First-principles data

Ti2TaRh6Pt3 (Pmm2) was studied in PET-OMat-S (machine-learned potential), where its incompressibility equals 239 GPa.

ZrCuSiAs (P4/nmm, tetragonal) (-2% biaxial strain in the (001) plane) was studied in PET-OMAD-S (machine-learned potential), where its volume equals 15.4 Å3/atom.

Within GFN1-xTB (tight binding), TaW6 (I4/mmm, tetragonal) (-0.75% biaxial strain in the (001) plane) is found to have an elastic strain energy of 2.821 meV per atom and a direction-averaged in-plane stress σ_ip (positive for tension) of -3.519 GPa.

Ba3ZrRuSnO9 (Amm2, orthorhombic) was studied in DFT-PBE, where its ρ equals 6.727 g/cm3, its mean NN distance equals 2.213 Å, its a equals 4.150 Å, its length of lattice vector b equals 5.865 Å, its c-axis lattice parameter equals 17.58 Å and its Ru-site bond length averaged over the 6 nearest neighbours equals 2.045 Å.

Co2PdNiGe4 (Pm, monoclinic) (+1% uniaxial strain along [010]) was studied in DFT-PBE, where its D(E) averaged from about 0.2 eV below to about 0.2 eV above E_F equals 0.300 states/eV per atom.

In2AuSb3 (P-3m1) was studied in MACE-MPA-0 (machine-learned potential), where its Voigt–Reuss–Hill shear modulus equals 11.26 GPa, its Hill Young's modulus E_H equals 31.09 GPa, its elastic modulus C11 equals 55.93 GPa, its elastic modulus C12 equals 36.63 GPa, its elastic modulus C13 equals 37.14 GPa and its elastic modulus C33 equals 55.19 GPa.

SiSb (P6_3/mmc, hexagonal) was studied in DFT-PBEsol, where its incompressibility equals 62 GPa.

LaNi2Zn (P6_3/mmc, hexagonal) (+2.4% biaxial strain in the (0001) plane) was studied in DFT-PBE, where its calculated band gap E_g equals 0.00 eV.

BaHgSe2 (R-3m, rhombohedral) was studied in DFT-PBEsol, where its effective mass of electrons equals 0.33 m_0.

Within SevenNet-0 (machine-learned potential), InGa2AlSb4 (Pmm2) (remark: without LO-TO splitting) is found to have a maximum zone-center phonon frequency (no LO-TO splitting) of 294 cm-1.

Within DFT-r2SCAN, α-cristobalite-like carbon dioxide (-3.6% biaxial strain in the (001) plane) is found to have an effective mass of electrons of 0.83 m_0.

Ga2PAs (Cm) was studied in DFT-PBEsol, where its volume equals 21.3 Å3/atom.

As measured, Sr2SnO4 (Cmce) has an optical gap of 4.6 eV (roughly, at an unstated temperature, by optical absorption). Ruddlesden-Popper strontium orthostannate (I4/mmm, tetragonal) was studied in r2SCANh, where its calculated direct gap E_g,dir equals 4.787 eV.

Sn2Si3GeSb8 (Pm, monoclinic) was studied in DFT-r2SCAN, where its d_avg (Sb site to first-shell neighbours) equals 2.715 Å.

KAlRu2O6 (Imm2, orthorhombic) (-0.5% biaxial strain in the (001) plane) was studied in DFT-PBEsol, where its volume equals 10.6 Å3/atom.

In experiments on SiC (phase not stated), the formation enthalpy is -65.3 kJ/mol (298 K, marked uncertain). 2H-silicon carbide (P6_3mc, hexagonal) (started as wurtzite) was studied in AM05, where its enthalpy of formation equals -0.26 eV per atom.

ScVGe4 (F222, orthorhombic) (+1% biaxial strain in the (010) plane, other dimensions held) was studied in DFT (LDA), where its D(E) averaged from about 0.2 eV below to about 0.2 eV above E_F equals 0.475 states/eV per atom.

Bi2TeO6 (R-3, rhombohedral) was studied in MACE-MPA-0 (machine-learned potential), where its enthalpy of formation equals -1.29 eV per atom.

Within DFT (LDA), Sn2PtSe6 (P-3m1, trigonal) (-2.4% uniaxial strain along [11-20]) is found to have an elastic strain energy of 4.038 meV per atom and an applied uniaxial stress (σ > 0 for tension) of -2.407 GPa.

Within SCAN, Ta4Ge3C (P-43m) is found to have a volume of 20.7 Å3/atom.

Within RPBE, AlScHf2O7 (C2, monoclinic) is found to have an effective mass of electrons of 2.10 m_0.

When Cu (Fm-3m) is measured, the longitudinal speed of sound is 4759 m/s (annealed) and the transverse speed of sound is 2.325 km/s (polycrystal, 295 K). When Cu (fcc, Fm-3m) is measured, the shear modulus is 46 GPa and the Poisson's ratio is 0.34 (293 K). When Cu (phase not stated) is measured, the Young's modulus is 120 GPa (173 K). Within MACE-MPA-0 (machine-learned potential), hcp copper is found to have a Voigt–Reuss–Hill shear modulus of 46.21 GPa, a Hill Young's modulus E_H of 124.0 GPa, a ΔE (vs. I4/mmm phase) of -30.13 meV per atom, an isotropic Poisson ratio (VRH) of 0.341, a v_L (polycrystal) of 4.680 km s⁻¹ and a speed of sound (shear waves, polycrystal) of 2.297 km s⁻¹.

CuAu-I ordered InGaAs2 (P-4m2) was studied in r2SCAN+rVV10+SOC, where its volume equals 25.2 Å3/atom.

Within AM05, Mn6GaSn (P-6m2) (no spin) (remark: doubtful: it includes the strain energy of another functional's geometry) is found to have an energy relative to the FM-initialized state of 109.7 meV per Mn atom.

barium monosilicide (BaSi) (Cmcm, orthorhombic) (-1.5% biaxial strain in the (001) plane) was studied in DFT-PBEsol, where its distance from Ba to its farthest first-shell neighbor equals 4.117 Å and its strain perpendicular to the (001) plane equals 0.691 %.

Within DFT-PBE, NbV2In (Ama2, orthorhombic) (+1.5% biaxial strain in the (001) plane) is found to have a calculated band gap E_g of 0.00 eV.

Experimentally, unstrained PbSe (halite, Fm-3m) has a band gap of 0.26 eV (298 K). Within DFT (LDA), B1 lead selenide (-3% uniaxial strain along [111]) is found to have a calculated band gap E_g of 0.00 eV.

Ba3HfTi2O9 (Pmm2, orthorhombic) (+2.4% biaxial strain in the (100) plane) was studied in DFT-PBE, where its direction-averaged in-plane stress σ_ip (positive for tension) equals 5.032 GPa.

NaNbOH3 (P-1, triclinic) was studied in PET-OMat-S (machine-learned potential), where its volume equals 11.8 Å3/atom.

Within HSE03, elpasolite Cs2LiLuCl6 is found to have a calculated band gap E_g of 6.51 eV.

Within DFT-PBE, La3Fe4Al7 (Immm, orthorhombic) is found to have a highest spin moment of any atom of 0.000 μB.

Within DFT-PBE, TaNbC (P3m1, trigonal) (+2.4% uniaxial strain along [1-100]) is found to have a mean transverse normal strain of -0.629 %.